wurtzite Al0.67Sc0.33N with P on 4.17% of the anion sites, stress-free, one quasi-random Al32Sc16P2N46 cell, single domain
functional: HSE
remark: not checked against measurements
33 component of the piezoelectric stress tensor e: 2.12 C/m²
31 component of the piezoelectric stress tensor e: -0.61 C/m²
15 component of the piezoelectric stress tensor e: -0.24 C/m²
effective piezoelectric stress coefficient e31,f of a clamped film: -1.72 C/m²

amorphous Al2O3 with 7.2 F per nm², surface Al atom (bonded to F and 3 O; 1.6 Å below the adsorbate-free surface's top heavy atom) beside intact adsorbed H2O, coverage 0.90 per nm²
functional: r2SCAN+rVV10
remark: one small patch, and a learned potential made the glass; the surface is metastable, as it has a lower form; a bond of the surface opens
aluminum–fluorine bond length: 1.65 angstrom
Al-O bond length (min): 1.76 angstrom
longest Al–O bond length: 1.85 angstrom

RuB2 (Pmmn), axes a < c < b
functional: r²SCAN
lattice constant a: 2.868 angstrom
unit-cell parameter b: 4.642 angstrom
lattice constant c: 4.038 angstrom
measured: a = 4.645, b = 2.865, c = 4.046 Å (orthorhombic layered, puckered boron honeycomb, powder x-ray diffraction, on the paper's own axes)

gas-phase reaction MoOF4 + NH3 → MoOF3(NH2) + HF
functional: CCSD(T)//PBE0-D3(BJ)
remark: not checked against measurements; the barrier from the reactants' complex may be much higher
apparent enthalpy barrier of the single step at 298 K, relative to infinitely separated reactants: 69.4 kJ mol⁻¹

reaction AlH2(Cp)* → AlH(Cp)* + H* on Al-terminated γ-TiAl(110)
functional: RPBE//rev-vdW-DF2
remark: this method puts whole depositions too far uphill; a bond is so stretched that an adsorbate may be little more than its pieces
surface reaction energy ΔE, each adsorbate in its own cell: -0.32 eV

monoclinic ZnGaInO4 (No. 10), Si_Ga–O_i complex, Ga and Zn ordered in rows, charge 0, spin 1/2, about C1 symmetry, nucleus: O with 1 Si at 1.70 Å and 1 Zn at 1.93 Å, part of the defect and with the most spin
functional: HSE
remark: this charge is never the stable one
isotropic hyperfine interaction with the oxygen-17 nucleus: -51.2 MHz
¹⁷O anisotropic hfi parameter (A∥ − a)/2: -87.2 MHz
quadrupolar coupling constant χ of oxygen-17: -7.88 MHz
EFG asymmetry (Vxx − Vyy)/Vzz: 0.81
spin-up minus spin-down electron count in the atom's Voronoi cell: 0.519 electrons
l = 0 projected spin population in the atom's PAW sphere: 0.010 electrons

gaseous GeClI3, name: chlorotriiodogermane
functional: CCSD(T)//ωB97X-D3(BJ)
remark: not checked against measurements; probably a little low, as the bonds to iodine come out too short
EA_vert: 1.50 eV
anion vertical detachment energy: 2.95 eV

CoCp2 adsorbed on hydroxylated hexagonal La2O3(0001), with 10.0 OH per nm², molecular adsorbate, areal density 0.83 nm⁻²
functional: r2SCAN+rVV10
remark: not checked against measurements; one of several forms of this termination; the surface is metastable, as it has a lower form
E_slab+ads − E_slab − E_ads,free: -0.78 eV

C14 Laves phase BaNa2 (No. 194), r2SCAN-relaxed structure
functional: HSE06 + Boltzmann transport with a constant mean free path
remark: the same calculation in r2SCAN missed its lab check; a lower, magnetic state may exist
weak-field ordinary Hall coefficient at 295 K with the magnetic field along the a axis: -5.71 ×10⁻¹⁰ m³/C
weak-field ordinary Hall constant at 295 K for a c-axis field (positive if hole-like): -10.5 ×10⁻¹⁰ m³/C
directional mean of the ordinary Hall coefficient for ωcτ ≪ 1 at 295 K (RH < 0 for electrons): -7.29 ×10⁻¹⁰ m³/C

tetragonal Zr3Si (No. 86)
functional: RPBE//rev-vdW-DF2
ΔHf(298 K), harmonic approximation: -0.566 eV/atom

the gas-phase dissociation BMe2(NMe3) → BMe(NMe3) + CH3
functional: r2SCAN-D4//ωB97X-D3(BJ)
remark: not checked against measurements
ΔE_diss(0 K): 3.79 eV

bare W(110), reaction Mo(NMe2)4 → C8H23MoN4* + H* (by C-H scission; Mo(NMe2)4 = tetrakis(dimethylamido)molybdenum) at a full inhibitor layer of butanethiol (bound by BuSH → C4H9* + S* + ½ H2; 2.7 per nm²), less one molecule per cell,, 1.48 nm² cell, gas at 10 Pa
functional: transition-state theory on rev-vdW-DF2//r2SCAN+rVV10
remark: not checked against measurements; an unconfirmed saddle; its electronic state is in doubt; with estimated vibrations
Arrhenius activation energy for reaction from the adsorbed state (250 °C): 0.54 eV
log10 of the surface reaction rate constant relative to the adsorbed state, k in s⁻¹, T = 250 °C: 3.4

α-quartz SiO2, As_Si–Hf_Si complex, charge +1, atom: O with 1 As at 1.67 Å and 1 Hf at 1.99 Å, 1.7 Å from the defect
functional: PBEsol ΔSCF on r2SCAN geometries
remark: such values missed their lab check
change in oxygen 1s binding energy from its perfect-crystal value: 1.24 eV

MoOCl4 adsorbed on Mo(110)
functional: optB88-vdW//rev-vdW-DF2
remark: the same calculation in rev-vdW-DF2 missed its lab check; some starts fell apart, so it may be short-lived
chemisorption or physisorption energy (negative if bound): -5.98 eV
reaction energy to form it from solid molybdenum and gaseous HCl, H2O and H2: -7.14 eV

180° wall with an (010) wall plane in the polar o-phase (Pca2_1) of Hf0.750Ti0.250O2, tetragonal pattern in antiphase across the wall, in-register polar layers, local Pbca (space group 61) arrangement, 168-site random-alloy model, one configuration only
functional: PBEsol on r2SCAN+rVV10 geometries
remark: not checked against measurements
domain wall energy density: -1 mJ/m²
mean barrier for the wall to move one step, held flat (with oxygen crossing the cation plane): 209 mJ/m²

two-atom system of uncharged C and V in free space, pair potential normalized to the Coulomb repulsion of the bare nuclei, lowest electronic state obtained
functional: scalar-relativistic r2SCAN
remark: not checked against measurements; r2SCAN's free V atom has a configuration that isn't the lowest in CCSD(T)
screening function φ(1.2 Å): 0.000917
screening function φ(1.3 Å): -0.000907
screening function φ(1.4 Å): -0.00209

Ge, C_Ge–V_Ge complex, net spin moment: 0 μB for charge 0, 1 μB for charge -1
functional: DD-r2SCAN
remark: the spin is unsure; may be a broken-symmetry spin state; such values missed their lab check
photon energy of vertical emission on electron capture at charge 0, if radiative: 0.48 eV
vertical hole photoionization energy of the defect in charge state 0: 0.22 eV

Si(110) covered with hydrogen except at the reacting site, band of the rock of SiH3 bonded to Si (2 modes per cell) at the reacting site before the step SiH3* → SiH* + H2(g) (at two bonded surface atoms (Si-SiH3 and Si-H)), computational cell 1.3 nm² in area
functional: rev-vdW-DF2
remark: not checked against measurements
out-of-plane IR intensity per cell: 1.7 km/mol

MnP-type NiSi(010) roughened by a compact island of about half a monolayer of its own atoms, surface cell area 114 Å²
functional: LAK + Boltzmann transport
remark: the same calculation in r2SCAN missed its lab check on pure metals
drift-momentum loss fraction 1 − p on electron scattering (specular = 0): 0.836
resistivity increase due to surface scattering times film thickness, per surface, for thick films, averaged over the direction of current flow: 18.18 μΩ cm nm
one surface's contribution to (ρ − ρ0)d in a thick film with current along [100]: 13.71 μΩ cm nm
one surface's contribution to (ρ − ρ0)d in a thick film with current along [001]: 22.67 μΩ cm nm

amorphous phase of In-Ga-Zn-O with 2:1:2 cation stoichiometry, In atom (with a share of the trapped electrons; neighbours O at 2.18, 2.21, 2.21, 2.34 and 2.36 Å; nearest metal In at 2.90 Å; 2.64 Å from the defect) at interstitial H (charge -1; as a hydroxyl; nearest metals In at 2.6 Å, In at 2.6 Å, Zn at 2.7 Å, Zn at 2.8 Å and Zn at 3.0 Å)
functional: r²SCAN
remark: a learned potential made the glass; it may ionize in a larger cell; metals trap two of the electrons, and in HSE06 such forms are almost never as stable as charge +1; includes a lasting rearrangement of the glass
excess s-electron population in the atomic sphere over that of the same atom in the absence of the defect: 0.08

monoclinic Mo3Al8 (No. 12), unit cell angle β = 101°
functional: PBEsol + defect scattering theory
remark: not checked against measurements; this defect holds the excess only above a site fraction of about 2e-11 at 400 °C; only the initial slope, as a whole at.% may add far less; may not be converged with the cell's size
residual resistivity per at.% of excess Al (dilute limit, with Al on Mo's site as the compensating defect, at the 4i Mo site): 3540 μΩ cm

amorphous phase of In-Ga-Zn-O with 3:1:2 cation stoichiometry, In atom (bonded to 5 O; 3.98 Å from the defect) at an O vacancy (charge 0; the missing O was bonded to 2 In, 1 Ga and 1 Zn; nearest metals In at 1.5 Å, In at 1.7 Å, Ga at 2.3 Å, Zn at 2.9 Å and Ga at 3.4 Å)
functional: LAK on r2SCAN geometries
remark: such values missed their lab check, which had only other elements; a learned potential made the glass; includes a lasting rearrangement of the glass
indium-115 quadrupolar coupling C_Q: -227 MHz

two-atom system of uncharged Br and Sn in free space, lowest potential curve found, separated-atom asymptote set to zero
functional: scalar-relativistic Hartree-Fock
remark: not checked against measurements
interaction potential at an internuclear distance of 0.3 Å: 10428.4 eV
interaction potential at an internuclear distance of 0.35 Å: 7089.1 eV
interaction potential at an internuclear distance of 0.4 Å: 5012.5 eV
interaction potential at an internuclear distance of 0.45 Å: 3527.3 eV
interaction potential at an internuclear distance of 0.5 Å: 2553.4 eV
interaction potential at an internuclear distance of 0.6 Å: 1451.1 eV

added Ga atom in a-SiO2, defect charge +2, EF at mid-gap, mean over cells (lowest-energy site in each)
functional: DD-PBE0 on r2SCAN geometries
remark: not checked against measurements; a learned potential made the glass
solution energy relative to an isolated Ga atom: 0.21 eV